Simulation summary

formula	space group	system	functional	remark	result	lab value
ZnTiIr2	Fm-3m, cubic	(111) plane strained biaxially by -2.4%	r2SCAN meta-GGA	doubtful	N(E) within ~0.2 eV of E_F 0.078 states/eV per atom	-
rock-salt VN	Fm-3m, cubic	-	DFT (PBE)	-	N(E) within ~0.2 eV of E_F 0.861 states/eV per atom; mean magnitude of the group velocity on the Fermi surface 4.359 10⁵ m/s; VRH shear modulus G 163.5 GPa; Young's modulus E in the Hill approximation 418.4 GPa; elastic stiffness constant C11 619.5 GPa; elastic stiffness constant C12 164.7 GPa	shear modulus = 142 GPa (NaCl type), Young's modulus = 380 GPa (cubic, 298 K); VN (Fm-3m): C11 = 533 GPa (film, line-focus acoustic microscopy), C12 = 135 GPa (film, line-focus acoustic microscopy)
Zr2GaBi	Amm2, orthorhombic	[001], [010] shear strain component = +3%	DFT (PBE)	-	N(E) within ~0.2 eV of E_F 0.362 states/eV per atom; mean magnitude of the group velocity on the Fermi surface 3.593 10⁵ m/s	-
LiInPCl	P-6m2	-	SCAN	-	N(E) within ~0.2 eV of E_F 0.751 states/eV per atom; mean magnitude of the group velocity on the Fermi surface 2.293 10⁵ m/s	-
hcp Hf	P63/mmc, hexagonal	under uniaxial strain of +2% in the [11-20] direction	DFT-LDA	-	N(E) within ~0.2 eV of E_F 0.844 states/eV per atom; mean magnitude of the group velocity on the Fermi surface 3.787 10⁵ m/s	-
calcite-type FeBO3	R-3c, rhombohedral	-	DFT (PBEsol)	not the ground state	N(E) within ~0.2 eV of E_F 0.750 states/eV per atom; DOS spin polarization near E_F -40.83 %; largest atomic spin magnetic moment 3.855 Bohr magnetons	ordered moment = 4.7 μB (for Fe, 77 K)
ordered ZrGa1.5Al1.5	I-4m2, tetragonal	(001) plane strained biaxially by +1.6%, remaining dimensions unchanged	DFT (PBEsol)	-	N(E) within ~0.2 eV of E_F 0.276 states/eV per atom; strain energy per atom 6.867 meV per atom; mean in-plane stress (negative in compression) 4.058 GPa	-
Fe2CoNiB2	Fmm2	-	revPBE	-	N(E) within ~0.2 eV of E_F 0.907 states/eV per atom; DOS spin polarization near E_F -31.25 %; largest atomic spin magnetic moment 1.807 Bohr magnetons	-
Ni3Ag3Sn2	Pm, monoclinic	-	DFT (PBE)	-	N(E) within ~0.2 eV of E_F 0.725 states/eV per atom	-
PtNi5Si3	Amm2	-	DFT (PBEsol)	-	N(E) within ~0.2 eV of E_F 0.264 states/eV per atom	-
ZrTi2N3	I4/mmm, tetragonal	under uniaxial strain of -1.5% in the [100] direction	DFT (PBE)	-	N(E) within ~0.2 eV of E_F 0.369 states/eV per atom	-
Ni3Sn-type MoRh3	-	-	RPBE	-	N(E) within ~0.2 eV of E_F 0.848 states/eV per atom	-
SnPb4Se5	I-4m2, tetragonal	-	r2SCAN meta-GGA	-	N(E) within ~0.2 eV of E_F 0.194 states/eV per atom	-
Cd3PBi	Cmme, orthorhombic	under 2 GPa	PW91	doubtful	N(E) within ~0.2 eV of E_F 0.318 states/eV per atom	-
CuS	P63mc	-	revTPSS	-	N(E) within ~0.2 eV of E_F 0.803 states/eV per atom	-
Cs2TaBiS6	Fm-3m, cubic	-	DFT-LDA	-	N(E) within ~0.2 eV of E_F 0.737 states/eV per atom	-
InGa3N2As2	Pm	-	MS2	-	N(E) within ~0.2 eV of E_F 0.111 states/eV per atom	-
Y2CO	R-3m, rhombohedral	-	DFT (PBE)	doubtful	N(E) within ~0.2 eV of E_F 0.101 states/eV per atom	-
VMnAs	P4/nmm, tetragonal	(100) plane strained biaxially by +2.25%	DFT (PBE)	doubtful: the cells may differ in a second way, such as a distortion that only some of them made, so their differences needn't come from the stated change	N(E) within ~0.2 eV of E_F 1.057 states/eV per atom; DOS spin polarization near E_F -0.66 %; largest atomic spin magnetic moment 2.551 Bohr magnetons	-
AuPb2Sn2	Aea2, orthorhombic	-	RPBE	-	N(E) within ~0.2 eV of E_F 0.492 states/eV per atom	-
ZrNb2N3	Immm, orthorhombic	(001) plane strained biaxially by -2%	r2SCAN meta-GGA	-	N(E) within ~0.2 eV of E_F 0.292 states/eV per atom; strain energy per atom 15.54 meV per atom; mean in-plane stress (negative in compression) -11.29 GPa	-
Nb2CO2	-	sheet, in-plane ε_xx = ε_yy = -2%	PW91	-	N(E) within ~0.2 eV of E_F 0.210 states/eV per atom	-
Ca2Zr2Se3Te3	Amm2, orthorhombic	lattice parameters set to Pb2Zr2Se3Te3 values	r2SCAN+rVV10	-	N(E) within ~0.2 eV of E_F 0.179 states/eV per atom	-
RhO2	-	sheet, in-plane ε_xx = ε_yy = +2%	DFT (PBE)	-	N(E) within ~0.2 eV of E_F 1.023 states/eV per atom; strain energy per atom 11.67 meV per atom; average in-plane stress σ_2D (+ tensile, − compressive) 3.289 N/m	-